## SnN (P6̄2m)
r²SCAN results
remark: without LO-TO splitting
ω_max(Γ): 415 cm^-1

## AlBN2 (R3m), at 6 GPa
SevenNet-l3i5 (machine-learned potential) results
V/N: 8.1 Å³ per atom

## ZrSeTe (P3m1)
rVV10 results
DOS within ~0.4 eV of EF: 0.290 states/eV per atom

## Na₂PbI₄ (Cmmm), +2.4% biaxial strain in the (001) plane, other dimensions held
r²SCAN results
lowest q = 0 optical phonon frequency ν_opt (minus sign if imaginary): 33.25 cm^-1
mean electronic dielectric constant ε∞: 3.814
zero-frequency electronic refractive index (directional average): 1.953

## Ni₃Rh (Pm3̄m)
PET-OMat-S (machine-learned potential) results
incompressibility: 198 GPa

## BeO (F4̄3m), -1% biaxial strain in the (110) plane
r²SCAN results
V/N: 6.8 Å³ per atom
experimental value: unstrained BeO (P63mc): volume 6.90 Å³/atom (diffraction)

## LiCa₂AsO (P4/mmm), on the lattice of LiCa2PO
CAM-B3LYP results
calculated band gap: 3.67 eV

## Cd3Zn2Se2Te3 (Imm2)
LDA results
formation enthalpy: -0.45 eV per atom